Simulation summary

1. RhF3 (rhodium trifluoride) [#167], O on the F site, doped with 16.7% oxygen: LDA total magnetic moment per cell 0.982 μ_B, largest atomic spin magnetic moment 0.267 μ_B
2. (10-11)-oriented SrCd2As2 surface [#164], 6.8 Å thick film: PBEsol nearest-neighbor distance averaged over all atoms 2.740 Å, z_max − z_min of the slab's atomic positions 4.416 Å, separation of the closest pair of atoms 2.627 Å
3. (110)-oriented ordered Na0.5Li0.5Cl surface [#123], 13.4 Å thick film: HSE06 theoretical direct gap E_g,dir 6.579 eV
4. Cd3F2Br4 [#139]: LDA m_e* 0.25 m0
5. 2H-TaS2 [P63/mmc]: vdW-DF-C09 volume 18 Å³/atom; vs measured: volume 19.18 Å³/atom (diffraction)
6. Hf3Se5Te, ultrathin sheet: r2SCAN VBM depth below vacuum 5.4 eV
7. stishovite (silicon dioxide) [#136], (001) slab, 5.4 Å thick film: SevenNet-l3i5 (machine-learned potential) surface energy γ 0.7 J m⁻²; vs measured: SiO2 (amorphous): mean surface energy 0.27 J/m² (surface enthalpy)
8. PbSnSe3 [#156], ultrathin sheet, thickness of 2 layers: r²SCAN+rVV10 DOS within ~0.2 eV of E_F 0.262 states/eV per atom